We ran HSE on WMn2O5 (space group C2/c) and found that its calculated E_gap is 2.58 eV. When antiperovskite Sr3GeO (space group Pnma) is calculated with GW (G₀W₀@r²SCAN), the calculated E_gap is 0.99 eV. When Fe2NiCl8 (space group C2/m) is calculated with r²SCAN+U+rVV10, the calculated E_gap is 2.50 eV. We ran HSE on AgSr2F6 (space group Cmce) and found that its calculated E_gap is 3.16 eV. We ran HSE on C9H7CrNO3 (space group P-1) and found that its calculated E_gap is 4.05 eV. We ran HSE on Gd3FeGaS7 (space group P63) and found that its calculated E_gap is 2.43 eV. When Mo5CaO8 (space group P2_1/c) is calculated with r²SCAN+U, the calculated E_gap is 1.47 eV. We ran r²SCAN on Mg3Co2P2 (space group Cmcm) and found that its calculated E_gap is 0.00 eV. We ran HSE on Sr2Pd4SbAs3 (space group P-4m2) and found that its calculated E_gap is 0.00 eV. When Mn3MgY4O12 (space group P-1) is calculated with HSE, the calculated E_gap is 1.66 eV. We ran HSE on C12H17KO (space group P2_1) and found that its calculated E_gap is 3.88 eV. When Bi3SbO7 (space group P-1) is calculated with GW (G₀W₀@r²SCAN), the calculated E_gap is 3.85 eV. As measured, Bi3SbO7 (P-1) has a band gap of 2.71 eV (powder, UV-vis diffuse reflectance). We ran r²SCAN on SnIrCa4 (space group C2/c) and found that its calculated E_gap is 0.00 eV. We ran HSE on AlCoNd3S7 (space group P6_3) (remark: 4f levels left out) and found that its calculated E_gap is 2.03 eV. We ran GW (G₀W₀@r²SCAN) on InBa2O3F (space group P4/nmm) and found that its calculated E_gap is 4.23 eV. Experimentally, InBa2O3F (P4/nmm) has a band gap of 4.28 eV (powder, diffuse reflectance). We ran HSE on LaGaF6 (space group R-3m) and found that its calculated E_gap is 8.65 eV. We ran r²SCAN on Sn3Pd4Ca2As (space group P-4m2) and found that its calculated E_gap is 0.00 eV. We ran HSE on Ni9Sn2S2 (space group I-4m2) and found that its calculated E_gap is 0.00 eV. When C14H10BrNO2 (space group P-1) is calculated with HSE, the calculated E_gap is 4.54 eV. We ran HSE on FeNiLaCaO6 (space group Pc) and found that its calculated E_gap is 0.26 eV. When Rh5CsS8 (space group C2/m) is calculated with r²SCAN, the calculated E_gap is 0.64 eV. When CdRbCsBr4 (space group Ama2) is calculated with HSE, the calculated E_gap is 4.75 eV. When NbNaO2F2 (space group P2_1/c) is calculated with HSE, the calculated E_gap is 4.98 eV. When Cs2Na2ZnAs2 (space group R-3m) is calculated with HSE, the calculated E_gap is 1.32 eV. We ran r²SCAN+U on strontium molybdate(IV) (SrMoO3) (space group Ibam) and found that its calculated E_gap is 1.02 eV. We ran HSE on BiBa2At (space group R-3m) and found that its calculated E_gap is 1.44 eV. We ran r²SCAN on Al5Sc3 (space group Pnma) and found that its calculated E_gap is 0.00 eV. We ran HSE on BaAlTaO5 (space group C2/c) and found that its calculated E_gap is 5.26 eV. When RbSmMo2O8 (space group Pbcn) is calculated with r²SCAN (remark: 4f levels left out), the calculated E_gap is 4.04 eV. When Sr3Ge2As4 (space group P2_1/c) is calculated with r²SCAN+rVV10, the calculated E_gap is 1.05 eV. When Sn2MgBr6 (space group C2/m) is calculated with HSE, the calculated E_gap is 3.27 eV. We ran HSE on Ir3Rh (space group Pm-3m) and found that its calculated E_gap is 0.00 eV.